Calculated properties

Q: What does DFT (r2SCAN) give for a (101̄0)-oriented rhombohedral ZrVN₂ surface [R3̄m, #166] (3.6 Å slab)?
A: The D(E) averaged from about 0.2 eV below to about 0.2 eV above EF is 0.452 states/eV per atom.

Q: What does DFT-PBEsol give for a thin film exposing the (100) face of SrAl₄ (film thickness ~9 Å)?
A: The WF is 3.8 eV.

Task: estimate the DFT-PBE result for a thin film exposing the (110) face of FeRh (film thickness ~11 Å).
Answer: magnetization M 2.1 μB/atom

Q: What does DFT-PBEsol give for a (11-20) film of Ga2AlP2Sb (about 8 Å thick (on the ordered crystal's own axes), with As for the outermost Sb)?
A: The avg. NN distance rNN is 2.381 Å, the thickness between the outermost atoms is 6.722 Å and the first-neighbor distance from a substitutional site to the film's host atoms is 2.432 Å.

Task: estimate the optB88-vdW result for a sheet of WMoSe4 [C2/m] (1 layer) (remark: doubtful: it includes the strain energy of another functional's geometry).
Answer: ΔEf -0.5 eV/atom

Task: estimate the DFT-PBE result for the neutral Hᵢ defect in orthorhombic Hf₃ZrO₈ [Pmm2, #25] (cell size N_atoms = 24).
Answer: calculated max. energy gap near EF 3.851 eV and calculated HOMO-LUMO energy gap ΔEHL 0.000 eV

Q: What does DFT (LDA) give for the neutral V_Ag defect in cubic RbAgF₃ [Pm3̄m, #221] (cell size N_atoms = 35)?
A: The D(E) averaged from about 0.4 eV below to about 0.4 eV above EF is 0.233 states/eV per atom.

Q: What does DFT (LDA) give for the (100) surface of AgCuS [Cmcm] (5.8 Å film)?
A: The calculated Eg is 1.6 eV.
Measurements on bulk AgCuS (room-temperature orthorhombic (beta), Cmc21) find a band gap of 0.9 eV (optical diffuse reflectance).

Task: estimate the DFT (r2SCAN) result for the (110) surface of LiLu2Pt [Fm-3m] (9.6 Å film).
Answer: avg. NN distance rNN 2.905 Å, slab thickness between the outermost nuclei 10.09 Å and minimum interatomic distance 2.734 Å

Task: estimate the PET-OMat-S (machine-learned potential) result for trigonal GaAlPSb [P3m1, #156].
Answer: volume per atom 25 A^3/atom

Task: estimate the MS2 result for the Se_Cl defect (6-fold site) in tetragonal MgAg₆Cl₈ [I4/mmm, #139] (site fraction 1/16).
Answer: calculated max. energy gap near EF 1.029 eV and calculated HOMO-LUMO energy gap ΔEHL 0.000 eV

Task: estimate the DFT (r2SCAN) result for tetragonal CsErS₄ [P4/nbm, #125] (remark: not the ground state).
Answer: magnetization M 0.5 μB/atom

Task: estimate the BLYP result for orthorhombic NaNb₂O₅ [Cmmm, #65].
Answer: calculated Eg 0.0 eV

Task: estimate the DFT (LDA) result for a (110)-oriented tetragonal GeSiO₄ surface [I4₁md, #109] (4.3 Å slab).
Answer: calculated minimum direct band gap 3.125 eV

Task: estimate the DFT-PBEsol result for a (100)-oriented monoclinic SiO₂ surface [P2₁, #4] (13.1 Å slab).
Answer: valence band maximum below the vacuum level 6.5 eV
Experiment gives SiO2 (amorphous) an ionisation energy of 9.4 eV.

Q: What does rev-vdW-DF2 give for Ta substituting for V in Zr3VC4 [Pm-3m] (1 in 4)?
A: The D(E) averaged from about 0.4 eV below to about 0.4 eV above EF is 0.358 states/eV per atom.

Q: What does DFT-PBE give for Li substituting for Ni (next to 4 Mn and 8 Ni) in MnFeNi6 [P4/mmm] (under -2% of biaxial strain in the (001) plane, 16.7% Li)?
A: The D(E) averaged from about 0.4 eV below to about 0.4 eV above EF is 0.769 states/eV per atom, the spin polarization P close to the Fermi level is -24.93 %, the cell spin magnetic moment is 9.079 μ_B and the largest atomic spin magnetic moment is 3.320 μ_B.

Task: estimate the DFT-PBE result for a thin film exposing the (111) face of Co (t ≈ 8 Å, outermost Co atoms replaced with Ni).
Answer: magnetization M 1.2 μB/atom

Q: What does DFT-PBEsol give for a (001) film of WGeSi (about 12 Å thick ({110} on the underlying tetragonal axes), with Pt for the outermost Ge)?
A: The D(E) averaged from about 0.2 eV below to about 0.2 eV above EF is 0.581 states/eV per atom.

Task: estimate the DFT (r2SCAN) result for orthorhombic FeB [Pnma, #62].
Answer: D(E) averaged from about 0.2 eV below to about 0.2 eV above EF 0.604 states/eV per atom, spin polarization P close to the Fermi level -32.30 % and largest atomic spin magnetic moment 1.901 μ_B
In experiments on it, the ordered moment is 1.1 μB (for Fe, 4 K, magnetisation).

Task: estimate the r2SCAN+rVV10 result for the As_Si defect in cubic V₃Si (x_As = 25%) (remark: doubtful).
Answer: D(E) averaged from about 0.4 eV below to about 0.4 eV above EF 0.977 states/eV per atom

Q: What does rev-vdW-DF2 give for a 2D sheet of 1T-CrTe₂ (3 ML)?
A: The WF is 5.3 eV.

Task: estimate the DFT-PBEsol result for monoclinic InAlN₂ [Cm, #8].
Answer: cell length a 12.30 Å, lattice constant b 3.298 Å and c 7.816 Å

Task: estimate the DFT-PBE result for CuAu-type MgIn.
Answer: D(E) averaged from about 0.2 eV below to about 0.2 eV above EF 0.392 states/eV per atom and average band velocity magnitude at EF 12.98 10⁵ m/s

Task: estimate the DFT-PBEsol result for hcp Ni [P6₃/mmc, #194].
Answer: D(E) averaged from about 0.2 eV below to about 0.2 eV above EF 1.965 states/eV per atom, spin polarization P close to the Fermi level -82.56 % and largest atomic spin magnetic moment 0.652 μ_B
Experiment gives Ni (fcc, Fm-3m) an ordered moment of 0.6 μB (for Ni, 0 K, neutron diffraction).

Task: estimate the PET-MAD-S 1.6 (machine-learned potential) result for rhombohedral MgPbSSe [R3m, #160].
Answer: volume per atom 23 A^3/atom

Task: estimate the DFT-PBEsol result for Co3Pd [P-6m2].
Answer: cell length a 2.563 Å and c 8.145 Å

Q: What does PW91 give for AgCuAl2 [Imm2]?
A: The D(E) averaged from about 0.2 eV below to about 0.2 eV above EF is 0.253 states/eV per atom, the average band velocity magnitude at EF is 9.164 10⁵ m/s, the isotropic shear modulus μ (Hill approximation) is 37.40 GPa, the E_VRH is 99.97 GPa, the VRH Poisson's ratio is 0.337 and the isotropic aggregate VP is 5.002 km/s.

Q: What does PET-OMAD-S (machine-learned potential) give for trigonal GePb₃C₃Sn [P3m1, #156]?
A: The volume per atom is 21 A^3/atom.

Task: estimate the optB88-vdW result for the neutral V_Ge defect (site 2 of 4) in trigonal Sn₃SiGe₄ [P3m1, #156] (cell size N_atoms = 32).
Answer: D(E) averaged from about 0.4 eV below to about 0.4 eV above EF 0.234 states/eV per atom

Task: estimate the DFT (r2SCAN) result for orthorhombic CsAuICl₂ [Fmmm, #69] (remark: doubtful: it includes the strain energy of another functional's geometry).
Answer: mixing enthalpy with respect to I4/mmm CsAuCl₃ and I4/mmm CsAuI₃ 1.802 meV per atom

Q: What does HSE06@PBE give for a 2D sheet of monoclinic HfSSe [P2/m, #10] (3 ML)?
A: The calculated minimum direct band gap is 1.561 eV.